Computed values

## Bi2O2S (space group I4/mmm, tetragonal)
HSE06+D3(BJ) results
calculated band gap: 1.51 eV

## AuIn2Sn2 (space group Fmm2, orthorhombic)
PBEsol results
density of states within about 0.2 eV of the Fermi energy: 0.449 states/eV per atom

## (001)-oriented NaTl-type NaIn surface, 7.4 Å film
PET-OMAD-S (machine-learned potential) results
specific surface energy: 0.48 J m-2

## zinc-blende AlP (space group F-43m, cubic), neutral copper interstitial (Cu_i), 54-atom cell, P-rich
LDA results
remark: doubtful: it includes the strain energy of another functional's geometry
ΔEf: 1.62 eV

## Ba5SrO6 (space group C2/m, monoclinic), potassium substitutional on barium (KBa) (site 1 of 3), 1 in 10
HSE06 results
remark: doubtful: the cells may be in different spin or electronic states, so their differences needn't come from the stated change
calculated width of the largest electronic gap close to EF: 3.380 eV
net μ_spin per cell: 1 μ_B
maximum spin magnetic moment on a single atom: 0.191 μ_B

## MoRuCoPtSi8 (space group P2/m, monoclinic)
PBE results
remark: doubtful: the cell and its end members may not have kept one structure
mixing enthalpy with respect to P2/m Ru2CoPtSi8 and P2/m Mo2CoPtSi8: 23.36 meV/atom

## HFeSe2 (space group Pnnm), (010) surface, 8.9 Å film
LDA results
remark: doubtful: it includes the strain energy of another functional's geometry
specific surface energy: 0.86 J m-2

## AgTaS3 (space group Cmcm), (110) surface, 9.7 Å film
PBEsol results
calculated band gap: 0.22 eV

## MgCdInGa3O8 (space group R3m)
PW91 results
volume per atom: 12.2 Å3/atom

## MgCu2SnTe4 (space group I-4, tetragonal), neutral magnesium on the tin site (MgSn), 32-atom cell, from the pure elements
PBE results
ΔEf: -0.62 eV

## ordered Ge0.5Sn0.25Si0.25O2 (space group Pmmm, orthorhombic)
HSE06 results
calculated band gap: 3.42 eV

## WCrO6 (space group Imma, orthorhombic)
vdW-DF-cx results
volume per atom: 14.3 Å3/atom

## (11-20)-oriented ordered Sn0.5Si0.5C surface (space group R3m, rhombohedral), 6.6 Å film
PBEsol results
specific surface energy: 2.05 J m-2

## CoNiPd2Ge2Si2 (space group Pm, monoclinic)
PBE results
ΔEf: -0.39 eV atom⁻¹

## (001)-oriented Si surface, 8.2 Å film, hydrogen-capped
HSE06@PBE results
IP: 5.52 eV

## ordered Ga0.6Al0.4P0.8As0.2 (space group Imm2, orthorhombic), neutral gallium vacancy (VGa) (next to 1 As and 3 P), 30-atom cell, from the pure elements
optB88-vdW results
remark: doubtful: it includes the strain energy of another functional's geometry
ΔEf: 3.84 eV

## Ta2WMo2C5 (space group P3m1, trigonal), bismuth substitutional on tungsten (BiW), 1 in 4
PBEsol results
lattice parameter a: 2.974 Å
cell length c: 14.23 Å
average bond length at the dopant site (6 nearest neighbors): 2.415 Å
relative change in volume per atom: 2.341 %

## Al2B2P3N (space group P3m1)
PET-OMat-S (machine-learned potential) results
second-order elastic constant C44: 63.77 GPa
highest Γ-point phonon frequency of the simulation cell: 846.6 cm⁻¹

## ordered Al0.25Ga0.75N (space group Amm2, orthorhombic)
PBEsol results
average ε∞: 5.518
long-wavelength index of refraction (isotropic average): 2.349

## rhombohedral MoS2
SevenNet-l3i5+D3(BJ) (machine-learned potential) results
volume per atom: 17.3 Å3/atom
lab value: volume = 17.68 Å³/atom (diffraction)

## In4Ga2P3As3 (space group Cm, monoclinic)
PBEsol+D3(BJ) results
remark: doubtful: the gap is so narrow that the bands may be inverted
CBM effective mass: 0.03 m_0

## Ag4In7Bi (space group Amm2, orthorhombic)
PBE results
ΔEf: -0.02 eV atom⁻¹

## SnSTe (space group P3m1), sheet, 2 layers
r2SCAN+rVV10 results
work function Φ: 5.71 eV

## InAlPAs (space group P3m1), (11-20) surface, 10.3 Å film
HSE06@PBE results
IP: 5.49 eV

## CrGeTe2 (space group Pnnm)
LDA results
volume per atom: 24.1 Å3/atom

## (110)-oriented CsLi2Cl3 surface (space group Cmcm, orthorhombic), 7.3 Å film
MS2 results
remark: doubtful: it includes the strain energy of another functional's geometry
specific surface energy: 0.10 J m-2

## SrPbLa4O8 (space group Amm2, orthorhombic)
PBE results
Pb–neighbour distance averaged over the 2 closest atoms: 2.384 Å

## CdCl2-type CoCl2
rev-vdW-DF2 results
net magnetization: 1.00 μB/atom

## ordered Sb2Se1.5Te1.5 (space group C2/m, monoclinic)
revPBE results
remark: doubtful: the gap is so narrow that the bands may be inverted
CBM effective mass: 0.12 m_0

## ordered GeS0.25Te0.75 (space group Pm, monoclinic), neutral germanium on the tellurium site (GeTe) (site 3 of 3), 32-atom cell, from the pure elements
PBE results
remark: doubtful
ΔEf: 1.59 eV

## MnTe (space group P6_3/mmc, hexagonal)
LDA results
lattice parameter a: 3.957 Å
cell length c: 5.095 Å
calculated density: 8.775 g/cm3
mean nearest-neighbor separation: 2.581 Å
separation of the closest pair of atoms: 2.547 Å
lab value: MnTe (hexagonal, P63/mmc): density = 6 g/cm³ (298 K)

## Zr3SiO8 (space group P-43m, cubic), neutral zirconium vacancy (VZr), 48-atom cell, from the pure elements
WC results
remark: doubtful: it includes the strain energy of another functional's geometry
ΔEf: 16.23 eV